First-principles data

Formula	Symmetry	System	Method	Result	expt.
tetragonal TiCuGa$_{2}$ intermetallic	P4/mmm, No. 123	(1 1 1) surface plane	r2SCAN meta-GGA	surface energy γ 1.7 J/m2	-
orthorhombic Hf$_{6}$Zr$_{3}$N (hafnium zirconium nitride)	Cmc2$_{1}$, No. 36	-	r2SCAN meta-GGA	formation energy from the elements -0.4 eV per atom	-
orthorhombic Zr$_{3}$PtC (zirconium platinum carbide)	Cmcm, No. 63	-	r2SCAN meta-GGA	modulus of rigidity 80 GPa; elastic modulus 207 GPa	-
zinc-blende MgTe	-	-	G0W0 with spin-orbit coupling	computed band-gap energy 3.9 eV	band gap 3.6 eV
tetragonal ReAlGe (rhenium aluminum germanide)	I4mm, No. 107	(1 1 0) surface plane	r2SCAN meta-GGA	work function 4.4 eV	-
orthorhombic H1 La2 N5 W2	Amm2, No. 38	-	r2SCAN meta-GGA	D$_{calc}$ 9.53 g/cm³; energy relative to competing phases -1 meV/atom; cohesive energy of the solid 6.13 eV per atom; N(E$_{F}$) 0.25 per eV per atom	-
hexagonal LaZnSn intermetallic	P6$_{3}$/mmc, No. 194	-	r2SCAN meta-GGA	second-highest principal plasma energy divided by the highest 1; solar absorption efficiency of a flat surface 47 %; visible light transmission (VLT) at 10 nm film thickness 23 %; −Re(ε)/Im(ε) at a wavelength of 250 nm 0.326; reflectance at 250 nm 50 %; variation of reflectance R with polarisation at 250 nm 11 points	-
monoclinic Cd1 Ge1 O3	C2/c, No. 15	-	r2SCAN meta-GGA	formation energy from the elements -1.6 eV per atom	-
monoclinic C3 N6 Sm2	C2/m, No. 12	-	Meep, on r²SCAN with the gap of HSE06	polarization contrast ratio of the wire grid at a wavelength of 193 nm 29.8 dB; WGP transmittance T at λ = 193 nm 28 %	-
rhombohedral Al$_{2}$S$_{3}$ (aluminum sulfide)	R-3c, No. 167	-	PBEsol, with HSE06's band energies	weighted hole mobility μ(m*$_{DOS}$/m$_{e}$)^(3/2) 180 cm²/(V s); basal-plane hole mobility (tetragonal, trigonal or hexagonal crystal) 46 cm²/(V s)	-
tetragonal Ba2 O1 Te1	P4/nmm, No. 129	-	a thermal average over PBEsol's bands (fitted to HSE06's, with spin-orbit coupling)	HSE06 hole conductivity mass m*$_{cond}$ 0.959 mₑ	-
half-Heusler LiZnAs	F-43m, No. 216	-	an optimally tuned hybrid with spin-orbit coupling	computed band-gap energy 1.7 eV	band gap 1.5 eV (direct)